First-principles data

When NdAlGe [#109] is calculated with B3LYP, the volume is 22.9 Å³/atom. We ran DFT-r2SCAN on BiNbO4 [Pnna] and found that its energy of cohesion is 5.65 eV per atom. When Pb5Ge3O11 (P3) is measured, the C33 is 94.2 GPa (298 K, ultrasonic), the C44 is 22.4 GPa (298 K, ultrasonic pulse superposition) and the C66 is 21.1 GPa (298 K, ultrasonic). When Pb5Ge3O11 [#143] is calculated with DFT-HSE06, the elastic constant C33 is 68.8 GPa, the elastic constant C44 is 18.5 GPa and the elastic constant C66 is 20.2 GPa. When C (Fd-3m) is measured, the bulk modulus is 442 GPa (diamond, ultrasonic measurement). We ran DFT-HSE06 on C [Fd-3m] and found that its bulk modulus B0 is 470 GPa. Experiment gives AsI3 (R-3) a formation enthalpy of -58.2 kJ/mol (D0_5, trigonal, 298 K). When AsI3 [R-3] is calculated with DFT-HSE06, the formation energy per atom is -0.22 eV per atom. When NbF5 (C2/m) is measured, a = 9.627, b = 14.456, c = 5.128 Å (293 K, powder XRD, on the paper's own axes). We ran r²SCAN+D3 on NbF5 [#12] and found that its lattice parameter a is 9.453 Å, its b is 14.275 Å, its cell parameter along the c axis is 4.935 Å and its β is 98.21 °. Measurements on GdB6 (Pm-3m) find a C44 of 42 GPa (single crystal, 200 K, ultrasonic). We ran vdW-DF3-opt2 on GdB6 [#221] and found that its elastic constant C33 is 471 GPa, its elastic constant C44 is 52.5 GPa and its elastic constant C66 is 52.5 GPa. In the lab, PbSe (Fm-3m) shows a bulk modulus of 47.9 GPa (rock salt, 298 K, high-pressure neutron powder diffraction). We ran RPBE on clausthalite (PbSe) and found that its bulk modulus B0 is 41 GPa. We ran r²SCAN+D4 on chalcopyrite CdSnAs2 [I-42d] and found that its bulk modulus B0 is 57 GPa. As measured, NaSi3BO8 (P-1) has a = 7.839, b = 12.373, c = 6.807 Å (triclinic feldspar, B ordered in T1o, single crystal, 300 K, C-1 setting, single-crystal X-ray diffraction, on the paper's own axes). When reedmergnerite (NaSi3BO8) is calculated with optB86b-vdW, the lattice parameter a is 6.850 Å, the b is 7.208 Å, the cell parameter along the c axis is 7.467 Å, the α is 115.64 °, the β is 100.72 ° and the γ is 106.78 °. When vacancy-ordered double perovskite Cs2SnBr6 [Fm-3m] is calculated with RPBE, the calculated bandgap is 1.69 eV. In experiments on Bi2S3 (Pnma), a = 11.345, b = 3.994, c = 11.193 Å (diffraction, on the paper's own axes). We ran revPBE on bismuthinite (Bi2S3) [Pnma] (remark: it relaxed far from the starting structure) and found that its lattice parameter a is 16.099 Å, its b is 4.062 Å and its cell parameter along the c axis is 10.866 Å.